Relaxed structures from a DFT study of Mg on Si's site in ZrSiO4 (I41/amd)

They can include metastable forms and reference structures, such as a clean host or a free molecule. Learned potentials proposed many of the starting structures, and made any amorphous part.

A periodic cell (MgO64Si15Zr16, charge +2), relaxed in HSE06 with forces of up to 0.23 eV/Å left:
96
Lattice="6.6226 -6.6226 5.988 6.6226 6.6226 5.988 -6.6226 -6.6226 5.988" pbc="T T T"
O -1.236 -1.655 2.676
O 1.196 -1.665 2.707
Si -0.033 -1.632 3.773
Zr 3.435 1.559 3.795
O 3.287 -2.895 4.158
O 3.255 -0.465 4.173
O -0.028 -2.864 4.837
O -0.076 -0.438 4.895
Zr 0.011 -4.955 5.228
Si 3.234 -1.689 5.239
O 2.121 1.646 5.635
O -4.551 -4.95 5.737
O -2.091 -4.96 5.676
O 2.09 -4.967 5.698
O 4.503 -5.031 5.654
O 4.538 1.619 5.683
O 2.037 -1.691 6.331
O 4.446 -1.618 6.301
Zr 6.501 -1.606 6.595
Si -3.29 -5.03 6.739
Si 3.325 -4.976 6.755
Zr -0.026 -1.664 6.774
Si 3.314 1.648 6.757
Zr 6.608 4.941 6.78
O 6.431 -3.593 6.927
O -0.017 -6.164 7.141
O -0.03 -3.734 7.173
O 6.645 0.453 7.165
O 6.617 2.87 7.178
O 6.8 -6.161 7.298
O -3.268 -6.204 7.85
O 3.273 0.44 7.828
O 3.306 2.868 7.815
O 3.349 -6.168 7.87
O -3.459 -3.813 7.862
O 3.347 -3.775 7.857
Mg 7.832 -3.743 8.091
Zr -3.337 -8.318 8.218
Zr 3.298 -8.294 8.234
Si -0.029 -4.958 8.216
Zr 3.279 -1.645 8.25
Si 6.623 1.651 8.255
O -1.244 -8.206 8.598
O 1.205 -8.187 8.605
O 6.429 -5.784 8.555
O 5.362 -1.6 8.646
O 7.809 -1.848 8.672
O -1.224 -1.621 8.708
O 1.193 -1.623 8.699
O 7.546 -5.181 9.335
O 1.169 -4.952 9.318
O -1.224 -4.943 9.316
O 5.404 1.647 9.324
O 7.848 1.651 9.319
Si -0.022 -8.192 9.656
Zr 3.137 -4.974 9.711
Si 6.555 -1.686 9.729
Zr 9.936 1.647 9.742
Zr 3.3 1.655 9.746
Si -0.004 -1.594 9.8
O 3.286 -2.887 10.147
O 9.913 -2.924 10.148
O 9.895 -0.472 10.131
O 3.285 -9.493 10.154
O 3.288 -7.055 10.177
O 3.272 -0.438 10.173
O -0.032 -9.424 10.678
O 6.538 -2.967 10.745
O -0.041 -6.992 10.757
O -0.012 -2.856 10.831
O 6.64 -0.475 10.8
O -0.005 -0.405 10.919
Si 3.275 -8.289 11.244
Si 3.286 -1.669 11.23
Si 9.915 -1.693 11.22
Zr -0.044 -11.461 11.283
Zr 0.004 -4.928 11.278
Zr 6.665 -5 11.407
O 4.537 -4.979 11.516
O 2.096 -4.957 11.647
O 2.064 -8.307 12.331
O 4.491 -8.31 12.34
O 2.087 -1.684 12.331
O 4.52 -1.67 12.279
O 8.695 -1.688 12.287
O 11.127 -1.659 12.308
Si 3.358 -4.963 12.675
Zr 6.602 -1.636 12.704
O 6.627 -6.161 13.214
O 6.638 -3.745 13.183
O 3.347 -6.178 13.761
O 3.37 -3.765 13.765
Zr 3.362 -8.204 14.232
Si 6.627 -4.939 14.298
O 5.388 -4.951 15.328
O 7.847 -4.932 15.35

A periodic cell (MgO64Si15Zr16, charge +1, net moment 1 μB), relaxed in HSE06 with forces of up to 0.11 eV/Å left:
96
Lattice="6.6226 -6.6226 5.988 6.6226 6.6226 5.988 -6.6226 -6.6226 5.988" pbc="T T T"
O -1.236 -1.715 2.673
O 1.187 -1.608 2.669
Si -0.026 -1.628 3.754
Zr 3.326 1.583 3.895
O 3.274 -2.894 4.143
O 3.299 -0.477 4.194
O 0.01 -2.856 4.826
O -0.071 -0.434 4.863
Zr 0.013 -4.941 5.248
Si 3.259 -1.7 5.245
O 4.496 -4.989 5.629
O -4.566 -5.043 5.719
O -2.113 -4.932 5.704
O 2.081 -4.95 5.686
O 4.583 1.632 5.729
O 2.17 1.637 5.848
O 2.061 -1.682 6.338
O 4.474 -1.663 6.304
Zr 6.542 -1.622 6.593
Si 3.316 -4.972 6.737
Si -3.331 -5.013 6.766
Zr -0.014 -1.647 6.76
Zr 6.597 4.902 6.754
O 6.549 -3.597 6.877
Si 3.412 1.644 6.852
O -0.027 -6.155 7.142
O 6.411 -6.172 7.19
O -0.022 -3.725 7.17
O 6.651 0.443 7.172
O 6.629 2.855 7.177
O 3.29 -6.18 7.831
O -3.547 -3.775 7.83
O -3.293 -6.203 7.852
O 3.36 -3.781 7.852
O 3.388 0.427 7.902
O 3.399 2.87 7.892
Zr -3.332 -8.289 8.221
Zr 3.303 -8.294 8.239
Si -0.053 -4.948 8.225
O 5.931 -5.712 8.303
Mg 7.703 -3.841 8.272
Zr 3.294 -1.656 8.256
Si 6.637 1.64 8.26
O -1.238 -8.204 8.588
O 1.208 -8.181 8.6
O 5.37 -1.621 8.643
O 7.809 -1.849 8.669
O -1.223 -1.627 8.685
O 1.203 -1.633 8.689
O 1.177 -4.954 9.307
O -1.241 -4.926 9.313
O 7.867 1.647 9.313
O 5.434 1.646 9.355
Si -0.02 -8.188 9.646
O 7.933 -5.042 9.639
Zr 3.163 -4.981 9.703
Si 6.56 -1.665 9.726
Zr 9.95 1.656 9.713
Si -0.005 -1.607 9.776
Zr 3.312 1.65 9.791
O 3.32 -7.06 10.149
O 3.28 -2.889 10.146
O 9.893 -0.451 10.129
O 3.254 -9.492 10.184
O 9.957 -2.888 10.154
O 3.289 -0.451 10.182
O -0.026 -9.425 10.653
O 6.524 -2.938 10.739
O -0.033 -6.995 10.751
O -0.007 -2.861 10.821
O 6.64 -0.46 10.8
O -0.009 -0.42 10.885
Zr -0.034 -11.467 11.236
Si 3.286 -8.271 11.244
Si 3.284 -1.677 11.235
Si 9.919 -1.67 11.22
Zr 6.788 -4.993 11.327
Zr 0.006 -4.938 11.251
O 4.562 -4.976 11.486
O 2.117 -4.969 11.633
O 4.504 -8.317 12.331
O 2.075 -8.217 12.317
O 2.078 -1.676 12.325
O 4.515 -1.666 12.283
O 8.697 -1.695 12.283
O 11.126 -1.652 12.311
Si 3.396 -4.963 12.654
Zr 6.602 -1.636 12.703
O 6.645 -6.17 13.19
O 6.652 -3.729 13.163
O 3.377 -3.758 13.745
O 3.381 -6.175 13.752
Zr 3.348 -8.229 14.223
Si 6.65 -4.937 14.253
O 5.415 -4.943 15.298
O 7.864 -4.936 15.319

A periodic cell (MgO64Si15Zr16), relaxed in HSE06 with forces of up to 0.21 eV/Å left:
96
Lattice="6.6226 -6.6226 5.988 6.6226 6.6226 5.988 -6.6226 -6.6226 5.988" pbc="T T T"
O -1.255 -1.784 2.734
O 1.177 -1.592 2.681
Si -0.023 -1.658 3.783
Zr 3.368 1.637 3.855
O 3.285 -2.876 4.13
O 3.321 -0.459 4.186
O 0.03 -2.887 4.842
O -0.016 -0.475 4.896
Zr 0.006 -4.959 5.237
Si 3.287 -1.679 5.239
O 4.486 -4.983 5.576
O 2.077 -4.938 5.635
O -2.137 -4.96 5.675
O 4.61 1.661 5.713
O -4.623 -5.046 5.778
O 2.185 1.641 5.857
O 2.09 -1.682 6.348
O 4.508 -1.645 6.293
Zr 6.603 -1.607 6.631
Si 3.307 -4.988 6.693
Si -3.338 -4.987 6.771
O 6.543 -3.577 6.82
Zr -0.003 -1.653 6.784
Si 3.44 1.642 6.835
Zr 6.557 4.98 6.832
O -0.001 -6.155 7.125
O 6.656 0.486 7.148
O 0.007 -3.73 7.17
O 6.643 2.912 7.178
O 6.036 -6.149 7.588
O 3.186 -6.22 7.743
O -3.302 -6.194 7.848
O -3.397 -3.759 7.832
O 3.37 -3.79 7.796
O 3.417 0.421 7.893
O 3.402 2.861 7.893
Zr -3.327 -8.277 8.219
Zr 3.289 -8.302 8.234
Si 0.024 -4.955 8.227
Mg 7.062 -4.615 8.196
Zr 3.315 -1.672 8.247
Si 6.635 1.677 8.239
O -1.234 -8.176 8.575
O 1.206 -8.188 8.575
O 7.832 -1.739 8.637
O 5.395 -1.642 8.623
O -1.212 -1.585 8.701
O 1.21 -1.595 8.719
O 5.461 -5.548 8.845
O -1.165 -4.935 9.32
O 1.261 -4.949 9.287
O 5.433 1.656 9.339
O 7.86 1.663 9.295
Si -0.013 -8.153 9.632
Zr 3.332 -5.033 9.632
O 8.02 -5.025 9.656
Si 6.604 -1.684 9.698
Zr 9.934 1.653 9.677
Si -0.007 -1.562 9.807
Zr 3.324 1.632 9.777
O 3.31 -7.097 10.121
O 3.311 -2.903 10.127
O 9.896 -0.44 10.139
O 3.238 -9.526 10.192
O 9.991 -2.871 10.155
O 3.285 -0.461 10.178
O -0.013 -9.407 10.612
O 6.547 -2.95 10.716
O 0.005 -6.983 10.755
O -0.007 -2.814 10.844
O 6.631 -0.475 10.789
O -0.033 -0.369 10.946
Zr -0.061 -11.409 11.16
Si 3.306 -8.29 11.233
Zr 0.067 -4.908 11.229
Si 3.271 -1.696 11.227
Si 9.924 -1.659 11.221
Zr 6.805 -5.017 11.291
O 4.603 -4.998 11.504
O 2.157 -4.975 11.607
O 4.526 -8.318 12.313
O 2.095 -8.225 12.299
O 2.063 -1.659 12.326
O 4.504 -1.677 12.279
O 8.69 -1.724 12.264
O 11.116 -1.661 12.332
Si 3.409 -4.975 12.644
Zr 6.6 -1.645 12.674
O 6.66 -3.725 13.139
O 6.669 -6.171 13.179
O 3.385 -6.179 13.749
O 3.375 -3.757 13.732
Zr 3.31 -8.279 14.22
Si 6.661 -4.931 14.221
O 5.419 -4.921 15.261
O 7.866 -4.935 15.307

A periodic cell (MgO64Si15Zr16, charge -1, net moment 1 μB), relaxed in HSE06 with forces of up to 0.17 eV/Å left:
96
Lattice="6.6226 -6.6226 5.988 6.6226 6.6226 5.988 -6.6226 -6.6226 5.988" pbc="T T T"
O -1.217 -1.617 2.674
O 1.228 -1.629 2.667
Si 0.009 -1.638 3.73
Zr 3.413 1.655 3.791
O 3.316 -2.858 4.171
O 3.306 -0.426 4.168
O -0.005 -2.858 4.808
O 0.057 -0.422 4.811
Zr -0.009 -4.967 5.231
Si 3.311 -1.646 5.242
O -4.498 -4.967 5.637
O 4.501 -4.968 5.647
O -2.085 -4.968 5.681
O 2.086 -4.968 5.683
O 2.105 1.655 5.701
O 4.543 1.655 5.681
O 2.097 -1.659 6.312
O 4.522 -1.624 6.31
Si -3.317 -4.968 6.745
Zr 0.01 -1.662 6.725
Zr 6.629 -1.709 6.669
Zr 6.629 5.024 6.668
Si 3.314 -4.968 6.752
Si 3.314 1.655 6.76
O 6.627 -6.28 6.93
O 6.626 -3.654 6.928
O 0.01 -6.177 7.142
O 0.01 -3.758 7.142
O 6.627 0.437 7.17
O 6.627 2.875 7.169
O -3.322 -6.179 7.826
O 3.349 -6.186 7.817
O -3.322 -3.756 7.825
O 3.349 -3.748 7.816
O 3.33 0.435 7.828
O 3.33 2.875 7.828
Zr -3.32 -8.274 8.229
Zr 3.329 -8.27 8.233
Si 0.03 -4.967 8.227
Mg 6.431 -4.967 8.191
Zr 3.329 -1.665 8.234
Si 6.62 1.656 8.233
O -1.222 -8.215 8.618
O 1.223 -8.225 8.612
O -1.222 -1.721 8.618
O 1.223 -1.711 8.612
O 5.406 -1.696 8.662
O 7.851 -1.685 8.655
O -1.194 -4.967 9.298
O 1.229 -4.967 9.303
O 5.406 1.656 9.319
O 7.822 1.656 9.337
O 7.912 -4.965 9.417
O 5.298 -4.967 9.611
Si 0.003 -8.234 9.681
Si 0.004 -1.702 9.681
Si 6.632 -1.673 9.718
Zr 3.31 1.654 9.736
Zr 3.341 -4.968 9.811
Zr 9.929 1.655 9.764
O 3.323 -9.495 10.149
O 3.323 -0.44 10.15
O 3.291 -7.068 10.159
O 3.291 -2.867 10.16
O 9.929 -2.886 10.157
O 9.939 -0.455 10.158
O 0.005 -9.475 10.685
O 0.004 -0.461 10.685
O 0.004 -7.038 10.779
O 0.004 -2.898 10.78
O 6.679 -2.889 10.799
O 6.618 -0.454 10.796
Zr 0.006 -11.592 11.23
Si 3.32 -8.282 11.224
Si 3.32 -1.653 11.224
Si 9.934 -1.666 11.23
Zr 0.025 -4.97 11.254
Zr 6.544 -4.967 11.296
O 2.077 -4.967 11.686
O 4.501 -4.968 11.819
O 2.116 -8.276 12.302
O 4.541 -8.264 12.291
O 2.116 -1.66 12.303
O 4.541 -1.67 12.291
O 8.72 -1.653 12.3
O 11.145 -1.688 12.298
Zr 6.632 -1.651 12.713
Si 3.249 -4.968 12.804
O 6.612 -6.197 13.175
O 6.612 -3.739 13.175
O 3.241 -6.192 13.858
O 3.241 -3.743 13.857
Zr 3.303 -8.284 14.217
Si 6.614 -4.968 14.24
O 5.382 -4.967 15.288
O 7.849 -4.967 15.285

A periodic cell (MgO64Si15Zr16, charge -2), relaxed in HSE06:
96
Lattice="6.6226 -6.6226 5.988 6.6226 6.6226 5.988 -6.6226 -6.6226 5.988" pbc="T T T"
O -1.222 -1.631 2.673
O 1.223 -1.63 2.673
Si 0 -1.651 3.734
Zr 3.25 1.655 3.808
O 3.31 -2.872 4.169
O 3.327 -0.449 4.167
O 0.001 -2.881 4.8
O -0.001 -0.467 4.843
Zr 0 -4.968 5.239
Si 3.311 -1.657 5.24
O -4.5 -4.968 5.637
O 4.5 -4.967 5.636
O -2.087 -4.967 5.679
O 2.087 -4.968 5.679
O 4.545 1.655 5.689
O 2.11 1.656 5.786
O 2.096 -1.657 6.31
O 4.519 -1.642 6.312
Si -3.317 -4.968 6.746
Si 3.317 -4.967 6.746
Zr 0 -1.659 6.719
Zr 6.623 -1.717 6.672
Zr 6.623 5.028 6.672
Si 3.353 1.655 6.788
O 6.622 -6.277 6.927
O 6.624 -3.657 6.927
O 0 -6.178 7.145
O 0.001 -3.758 7.144
O 6.623 0.436 7.167
O 6.623 2.875 7.167
O -3.336 -6.19 7.807
O 3.337 -6.19 7.807
O -3.338 -3.745 7.807
O 3.337 -3.745 7.807
O 3.36 0.432 7.852
O 3.361 2.879 7.852
Zr -3.326 -8.264 8.233
Zr 3.327 -8.264 8.234
Si 0 -4.968 8.238
Mg 6.623 -4.967 8.234
Zr 3.327 -1.671 8.234
Si 6.623 1.656 8.229
O -1.223 -8.23 8.615
O 1.224 -8.23 8.615
O -1.223 -1.705 8.616
O 1.224 -1.705 8.615
O 5.401 -1.682 8.661
O 7.845 -1.681 8.661
O -1.219 -4.967 9.301
O 1.22 -4.967 9.301
O 5.413 1.655 9.323
O 7.833 1.655 9.323
O 5.313 -4.967 9.54
O 7.933 -4.97 9.54
Si 0 -8.238 9.679
Si 0 -1.697 9.68
Si 6.623 -1.662 9.722
Zr 3.314 1.655 9.748
Zr 9.932 1.655 9.747
Zr 3.373 -4.968 9.797
O 3.313 -9.495 10.157
O 3.297 -7.072 10.155
O 3.297 -2.863 10.155
O 9.949 -2.863 10.155
O 3.313 -0.441 10.157
O 9.934 -0.441 10.157
O 0 -9.48 10.681
O 0.001 -0.455 10.682
O 0 -7.046 10.779
O 0 -2.889 10.779
O 6.624 -2.846 10.83
O 6.623 -0.432 10.789
Zr 0 -11.59 11.239
Si 3.313 -8.279 11.228
Zr 0.001 -4.967 11.229
Zr 6.623 -4.968 11.217
Si 3.313 -1.655 11.228
Si 9.933 -1.655 11.228
O 2.079 -4.968 11.677
O 4.514 -4.968 11.775
O 2.105 -8.263 12.3
O 4.527 -8.28 12.299
O 2.104 -1.67 12.3
O 4.528 -1.655 12.298
O 8.719 -1.655 12.299
O 11.141 -1.671 12.3
Zr 6.623 -1.654 12.707
Si 3.271 -4.968 12.776
O 6.623 -6.202 13.169
O 6.623 -3.733 13.168
O 3.263 -6.191 13.84
O 3.263 -3.744 13.84
Zr 3.296 -8.294 14.221
Si 6.623 -4.967 14.222
O 5.389 -4.967 15.276
O 7.857 -4.967 15.276

A periodic cell (MgO64Si15Zr16, charge -1, net moment 1 μB), relaxed in HSE06 with forces of up to 0.14 eV/Å left:
96
Lattice="6.6226 -6.6226 5.988 6.6226 6.6226 5.988 -6.6226 -6.6226 5.988" pbc="T T T"
O -1.21 -1.646 2.653
O 1.212 -1.646 2.653
Si 0.001 -1.652 3.735
Zr 3.256 1.651 3.812
O 3.326 -2.885 4.176
O 3.317 -0.46 4.165
O 0.001 -2.883 4.798
O 0.001 -0.47 4.841
Zr 0.001 -4.961 5.248
Si 3.309 -1.664 5.243
O -4.545 -5.022 5.67
O -2.109 -4.963 5.672
O 2.111 -4.963 5.671
O 4.547 -5.022 5.671
O 4.554 1.651 5.69
O 2.116 1.652 5.784
O 2.096 -1.665 6.319
O 4.523 -1.638 6.308
Zr 0.001 -1.654 6.729
Zr 6.624 -1.687 6.663
Zr 6.624 4.858 6.687
Si -3.327 -4.976 6.751
Si 3.329 -4.976 6.751
Si 3.357 1.652 6.787
O 6.624 -3.642 6.861
O 6.623 -6.261 7.042
O 0.001 -6.168 7.131
O 0.001 -3.748 7.146
O 6.623 0.425 7.165
O 6.623 2.845 7.171
O -3.341 -6.195 7.813
O 3.342 -6.195 7.814
O -3.348 -3.749 7.806
O 3.349 -3.749 7.806
O 3.364 0.433 7.856
O 3.375 2.878 7.851
Zr -3.317 -8.267 8.237
Zr 3.318 -8.267 8.238
Si 0.001 -4.963 8.232
Zr 3.322 -1.674 8.236
Si 6.624 1.622 8.244
Mg 6.623 -4.786 8.279
O -1.223 -8.211 8.598
O 1.224 -8.211 8.598
O -1.219 -1.675 8.639
O 1.221 -1.675 8.639
O 5.404 -1.692 8.653
O 7.843 -1.692 8.654
O -1.216 -4.971 9.298
O 1.218 -4.971 9.298
O 5.413 1.646 9.326
O 7.834 1.646 9.327
O 5.307 -4.968 9.543
O 7.939 -4.967 9.543
Si 0.001 -8.216 9.652
Si 0.001 -1.659 9.707
Si 6.623 -1.657 9.718
Zr 3.321 1.645 9.745
Zr 9.926 1.644 9.745
Zr 3.368 -4.972 9.8
O 3.298 -9.507 10.164
O 3.307 -7.083 10.153
O 3.281 -2.866 10.159
O 9.966 -2.866 10.159
O 3.314 -0.441 10.157
O 9.933 -0.441 10.157
O 0.001 -9.467 10.64
O 0.001 -7.045 10.771
O 0.001 -2.887 10.788
O 6.623 -2.846 10.822
O 0.001 -0.447 10.763
O 6.623 -0.428 10.786
Zr 0.001 -11.509 11.163
Si 3.315 -8.287 11.231
Zr 0.001 -4.992 11.2
Zr 6.623 -4.974 11.222
Si 3.302 -1.654 11.227
Si 9.945 -1.655 11.227
O 2.07 -4.972 11.678
O 4.509 -4.971 11.773
O 2.101 -8.261 12.296
O 4.528 -8.288 12.307
O 2.081 -1.65 12.298
O 4.513 -1.661 12.3
O 8.734 -1.661 12.3
O 11.166 -1.65 12.298
Zr 6.623 -1.647 12.687
Si 3.267 -4.97 12.775
O 6.624 -6.195 13.161
O 6.624 -3.723 13.157
O 3.261 -6.19 13.844
O 3.249 -3.745 13.839
Zr 3.302 -8.297 14.224
Si 6.624 -4.957 14.202
O 5.396 -4.954 15.269
O 7.851 -4.954 15.269

A periodic cell (MgO64Si15Zr16, charge +4), relaxed in HSE06 with forces of up to 0.33 eV/Å left:
96
Lattice="6.6226 -6.6226 5.988 6.6226 6.6226 5.988 -6.6226 -6.6226 5.988" pbc="T T T"
O -1.234 -1.649 2.676
O 1.168 -1.614 2.663
Si -0.031 -1.641 3.778
Zr 3.528 1.603 3.803
O 3.263 -2.884 4.16
O 3.23 -0.438 4.18
O -0.023 -2.855 4.846
O -0.031 -0.368 4.816
Zr 0.025 -4.976 5.23
Si 3.208 -1.668 5.236
O 4.505 -5.056 5.64
O -2.089 -5.03 5.639
O 2.115 1.657 5.573
O 2.092 -4.966 5.714
O 4.558 1.62 5.695
O -4.603 -4.875 5.912
O 2.024 -1.685 6.342
O 4.431 -1.623 6.301
Zr 6.426 -1.562 6.647
Si 3.295 1.645 6.729
Si -3.222 -5.067 6.755
Si 3.335 -4.981 6.763
Zr -0.022 -1.672 6.78
Zr 6.59 4.818 6.766
O 6.357 -3.703 6.894
O -0.006 -6.164 7.132
O -0.035 -3.732 7.175
O 6.67 0.426 7.172
O 6.63 2.827 7.168
O 6.69 -6.045 7.426
Mg 8.105 -3.591 7.516
O 3.26 0.438 7.809
O 3.287 2.859 7.801
O -3.299 -6.208 7.89
O 3.4 -6.167 7.89
O -3.265 -3.826 7.881
O 3.37 -3.778 7.864
Zr -3.327 -8.325 8.228
Zr 3.28 -8.301 8.25
Si 0.01 -4.961 8.207
Zr 3.267 -1.655 8.263
Si 6.633 1.621 8.263
O -1.247 -8.202 8.618
O 1.196 -8.206 8.63
O 6.374 -5.766 8.582
O 7.816 -1.934 8.643
O 5.378 -1.623 8.642
O -1.204 -1.598 8.724
O 1.2 -1.624 8.71
O 7.109 -4.841 9.087
O -1.162 -4.975 9.336
O 1.201 -4.964 9.312
O 5.409 1.636 9.309
O 7.846 1.65 9.332
Si -0.03 -8.201 9.678
Zr 3.146 -4.978 9.731
Si 6.587 -1.734 9.724
Zr 3.336 1.646 9.703
Si 0.013 -1.594 9.817
Zr 9.914 1.653 9.751
O 9.892 -0.462 10.149
O 3.306 -9.527 10.158
O 3.239 -7.081 10.211
O 3.29 -2.885 10.158
O 9.953 -2.907 10.163
O 3.253 -0.426 10.177
O -0.062 -9.43 10.721
O -0.036 -7.01 10.795
O 6.544 -2.959 10.809
O -0.009 -2.873 10.834
O 6.669 -0.493 10.774
O 0 -0.415 10.959
Zr -0.083 -11.474 11.168
Si 3.279 -1.662 11.237
Si 9.919 -1.683 11.243
Si 3.268 -8.33 11.26
Zr 0.029 -4.954 11.261
O 4.532 -4.984 11.538
Zr 6.638 -4.956 11.477
O 2.091 -4.96 11.656
O 4.494 -8.278 12.345
O 2.07 -1.671 12.335
O 8.703 -1.675 12.313
O 11.139 -1.661 12.323
O 4.509 -1.649 12.295
O 2.047 -8.478 12.358
Si 3.345 -4.969 12.692
Zr 6.603 -1.62 12.71
O 6.639 -6.161 13.218
O 6.645 -3.744 13.21
O 3.322 -6.186 13.773
O 3.357 -3.77 13.779
Zr 3.406 -8.189 14.28
Si 6.643 -4.948 14.301
O 5.392 -4.953 15.316
O 7.842 -4.941 15.379

A periodic cell (MgO64Si15Zr16, charge +4), relaxed in HSE06 with forces of up to 0.35 eV/Å left:
96
Lattice="6.6226 -6.6226 5.988 6.6226 6.6226 5.988 -6.6226 -6.6226 5.988" pbc="T T T"
O -1.237 -1.651 2.682
O 1.184 -1.648 2.686
Si -0.029 -1.64 3.776
Zr 3.497 1.603 3.801
O 3.296 -2.886 4.183
O 3.229 -0.44 4.177
O -0.031 -0.382 4.826
O -0.034 -2.852 4.856
Zr 0.023 -4.974 5.249
Si 3.224 -1.66 5.245
O 4.513 -5.081 5.644
O -2.102 -5.03 5.643
O 2.118 1.654 5.581
O 2.097 -4.967 5.719
O 4.557 1.62 5.696
O -4.621 -4.864 5.911
O 2.036 -1.695 6.345
O 4.443 -1.562 6.311
Zr 6.436 -1.419 6.705
Si 3.298 1.647 6.734
Si -3.238 -5.065 6.757
Si 3.34 -4.991 6.765
O 6.295 -3.55 6.793
Zr -0.026 -1.678 6.755
Zr 6.598 4.874 6.78
O -0.007 -6.182 7.157
O -0.04 -3.751 7.171
O 6.687 0.507 7.198
O 6.621 2.878 7.176
O 6.692 -6.118 7.296
Mg 8.064 -3.596 7.515
O 3.266 0.443 7.818
O 3.289 2.859 7.807
O -3.284 -6.211 7.886
O 3.372 -6.173 7.895
O -3.299 -3.824 7.88
O 3.41 -3.781 7.86
Zr -3.329 -8.329 8.24
Si -0.001 -4.969 8.218
Zr 3.284 -8.303 8.26
Zr 3.265 -1.653 8.262
Si 6.638 1.702 8.289
O 6.388 -5.804 8.502
O 7.799 -1.914 8.634
O -1.239 -8.253 8.66
O 1.194 -8.252 8.666
O 1.202 -1.654 8.69
O -1.209 -1.622 8.707
O 5.381 -1.598 8.653
O 7.163 -4.855 9.026
O -1.178 -4.971 9.343
O 1.197 -4.953 9.319
O 5.408 1.664 9.325
O 7.851 1.693 9.352
Si -0.024 -8.242 9.723
Zr 3.154 -4.977 9.736
Si 6.589 -1.723 9.74
Zr 3.336 1.653 9.705
Si 0.011 -1.633 9.786
Zr 9.917 1.657 9.752
O 9.885 -0.462 10.149
O 3.296 -9.526 10.169
O 3.233 -7.078 10.213
O 3.299 -2.878 10.156
O 9.943 -2.901 10.164
O 3.25 -0.425 10.181
O -0.025 -9.504 10.769
O -0.033 -7.023 10.81
O 6.547 -2.954 10.807
O -0.011 -2.874 10.834
O 6.673 -0.485 10.789
O 0.01 -0.443 10.909
Zr -0.078 -11.599 11.141
Si 3.288 -1.661 11.243
Si 9.915 -1.68 11.249
Si 3.258 -8.324 11.265
Zr 0.024 -4.918 11.26
Zr 6.647 -4.97 11.425
O 4.535 -4.987 11.538
O 2.091 -4.951 11.658
O 4.481 -8.283 12.349
O 2.077 -1.667 12.336
O 8.701 -1.673 12.325
O 4.517 -1.647 12.306
O 11.139 -1.649 12.32
O 2.03 -8.457 12.361
Si 3.349 -4.967 12.693
Zr 6.603 -1.641 12.731
O 6.644 -6.179 13.191
O 6.645 -3.76 13.191
O 3.312 -6.186 13.774
O 3.366 -3.773 13.786
Zr 3.395 -8.191 14.277
Si 6.643 -4.969 14.272
O 5.401 -4.992 15.306
O 7.836 -4.973 15.365

A periodic cell (MgO64Si15Zr16, charge +3, net moment 1 μB), relaxed in DD-RSH-CAM with forces of up to 0.14 eV/Å left:
96
Lattice="6.6226 -6.6226 5.988 6.6226 6.6226 5.988 -6.6226 -6.6226 5.988" pbc="T T T"
O 1.176 -1.68 2.695
O -1.226 -1.647 2.683
Si -0.031 -1.661 3.784
Zr 3.491 1.587 3.806
O 3.276 -2.88 4.163
O 3.23 -0.454 4.175
O -0.037 -2.87 4.853
O -0.037 -0.425 4.857
Zr 0.015 -4.977 5.228
Si 3.211 -1.672 5.236
O -2.112 -5.004 5.648
O 2.123 1.65 5.616
O 2.097 -4.973 5.702
O 4.498 -5.034 5.658
O 4.538 1.616 5.691
O -4.601 -4.873 5.886
O 2.03 -1.688 6.337
O 4.42 -1.612 6.297
Zr 6.443 -1.613 6.599
Si 3.303 1.644 6.747
Si -3.254 -5.045 6.754
Si 3.324 -4.977 6.763
Zr -0.026 -1.674 6.778
Zr 6.594 4.84 6.77
O 6.383 -3.623 6.891
O -0.016 -6.153 7.129
O -0.04 -3.741 7.179
O 6.651 0.434 7.166
O 6.613 2.828 7.175
O 6.834 -6.14 7.425
Mg 7.999 -3.685 7.731
O 3.269 0.447 7.825
O 3.302 2.853 7.812
O -3.287 -6.203 7.867
O 3.37 -6.159 7.883
O -3.33 -3.83 7.888
O 3.336 -3.784 7.864
Zr -3.333 -8.325 8.219
Zr 3.287 -8.295 8.245
Si -0.017 -4.962 8.21
Zr 3.274 -1.655 8.264
Si 6.626 1.617 8.257
O -1.241 -8.189 8.587
O 1.191 -8.183 8.598
O 6.53 -5.851 8.603
O 7.819 -1.926 8.67
O -1.207 -1.607 8.72
O 1.187 -1.625 8.71
O 5.372 -1.639 8.653
O 7.374 -4.984 9.189
O -1.191 -4.97 9.326
O 1.17 -4.965 9.313
O 5.413 1.631 9.316
O 7.836 1.639 9.326
Si -0.03 -8.181 9.641
Zr 3.116 -4.977 9.73
Si 6.578 -1.738 9.721
Zr 3.325 1.652 9.717
Si 0.002 -1.592 9.815
Zr 9.918 1.653 9.752
O 9.905 -0.473 10.146
O 3.294 -9.507 10.157
O 3.245 -7.081 10.201
O 3.27 -2.878 10.157
O 9.954 -2.907 10.168
O 3.249 -0.437 10.18
O -0.059 -9.41 10.652
O -0.041 -7.008 10.764
O 6.54 -2.962 10.799
O -0.015 -2.861 10.838
O 6.652 -0.508 10.778
O -0.008 -0.423 10.95
Zr -0.078 -11.418 11.208
Si 3.274 -1.665 11.236
Si 9.924 -1.686 11.237
Si 3.265 -8.317 11.259
Zr 0.01 -4.953 11.275
Zr 6.652 -4.977 11.45
O 4.524 -4.986 11.541
O 2.096 -4.962 11.654
O 4.484 -8.288 12.344
O 2.078 -1.675 12.337
O 4.497 -1.662 12.284
O 8.711 -1.681 12.3
O 11.127 -1.661 12.326
O 2.063 -8.423 12.354
Si 3.347 -4.969 12.69
Zr 6.599 -1.627 12.688
O 6.633 -6.154 13.219
O 6.642 -3.755 13.198
O 3.331 -6.177 13.771
O 3.354 -3.779 13.776
Zr 3.386 -8.193 14.262
Si 6.635 -4.944 14.301
O 5.396 -4.946 15.322
O 7.837 -4.933 15.37
